Simulation summary

Si2C (I-4m2), (100) surface, 8.1 Å film | r2SCAN | density of states within about 0.2 eV of the Fermi energy 0.155 states/eV per atom
Sc3Hf2Sb3 (P63/mcm) | HSE06 | density of states within about 0.4 eV of the Fermi energy 0.426 states/eV per atom
MnNiS$_2$O$_8$ (P-3m1, No. 164) | TASK | largest single-site spin moment (m$_{max}$) 4.700 μB
A-type Y2O3 (P-3m1), F substituting for O (6-fold site), 1 in 18 | HSE06 | theoretical max. energy gap near E$_F$ 5.131 eV | theoretical ε(lowest unoccupied) − ε(highest occupied) 0.000 eV; vs experimental value: undoped Y2O3 (cubic, Ia-3): band gap = 5.6 eV
InGa2Al2As5 (Cm) | PET-MAD-S 1.6 (machine-learned potential) | formation energy from the elements -0.1 eV atom⁻¹
MnFe$_4$ (I4/mmm, No. 139) | MEAM (force field) | wavenumber of the lowest-lying optical phonon at the Brillouin zone centre (negative if imaginary) 162.3 cm⁻¹
wurtz-stannite Ag$_2$CdSiS$_4$, Ni dopant on a Cd site, substituted fraction x = 1/4 | HSE06 | theoretical max. energy gap near E$_F$ 1.797 eV | theoretical ε(lowest unoccupied) − ε(highest occupied) 1.797 eV | total spin moment m$_s$ of the cell 2 μB | largest single-site spin moment (m$_{max}$) 1.633 μB; vs experimental value: undoped Ag2CdSiS4 (Pmn21): band gap = 2.56 eV (powder, diffuse reflectance)
beta-yttrium pyrosilicate (C2/m, No. 12), Mo dopant on an Y site, substituted fraction x = 1/6 | PBEsol (remark: doubtful: two programs disagree under PBEsol) | largest single-site spin moment (m$_{max}$) 1.889 μB
TiNi$_2$Si$_2$ (I4/mmm, No. 139) | SCAN+rVV10 (remark: doubtful: it includes the strain energy of another functional's geometry) | formation energy from the elements -0.7 eV atom⁻¹
BaIrPdO6 (P312), (11-20) surface, 10.5 Å film | PBEsol | workfunction 5.8 eV
Zr$_2$Sn$_2$S$_7$Se (Pm, No. 6), freestanding sheet, 1L | vdW-DF2 | hole eff. mass (directional harmonic avg.) 0.384 m_e
Ca2ScPt7P3 (I-4m2), neutral Ne interstitial, 26-atom cell | PBEsol | density of states within about 0.4 eV of the Fermi energy 0.346 states/eV per atom